compound, symmetry, system, functional, remark, result, experiment
tetragonal Er2BiN2, "I4/mmm, no. 139", using the Er2BiO2 cell parameters, LDA+U, -, density of states within about 0.2 eV of the Fermi level 0.799 states/eV per atom; spin polarisation near the Fermi level 5.59 %; largest spin moment on one atom 2.898 μB, -
Cd5SSe3Te, R3m, -2.4% uniaxial strain along [11-20], PBE0+SOC, -, volume 29 Å³/atom, -
SrAl2Y, Fm-3m, -, GGA-PBEsol, without LO-TO splitting, highest zone-center phonon 213 cm-1, -
hexagonal Cu2GaAlO4, "P-6m2, no. 187", -, GGA-PBEsol, -, formation energy -1.7 eV/atom, -
triclinic Ca4Al3GaAs4O4, "P1, no. 1", -, r²SCAN, -, static dielectric constant 12, -
tetragonal LiGaSe2, "P-4m2, no. 115", -, PET-MAD-S 1.6+D3(BJ) (machine-learned potential), -, volume 23 Å³/atom, LiGaSe2 (Pna21): volume = 22.98 Å³/atom (diffraction)
tetragonal Ti2NiAl8, "P4/mmm, no. 123", -, GGA-PBEsol, without LO-TO splitting, highest zone-center phonon 373 cm-1, -
TlScF6, R-3, at 10 GPa, HSE, -, theoretical band gap 6.2 eV, -
orthorhombic SrLaLiSSe2, "Cmcm, no. 63", -, vdW-DF-C09, -, hole mass (harmonic mean over directions) 0.709 m_e, -
tetragonal Hg2Zn2Se3Te, "P-4m2, no. 115", -, MS1, -, volume 27 Å³/atom, -
V4CN3, P2/m, -, BEEF-vdW, -, volume 9 Å³/atom, -
tetragonal NaCu2VSe4, "P-42m, no. 111", -, r²SCAN, doubtful, electron effective mass 2.70 m_e, -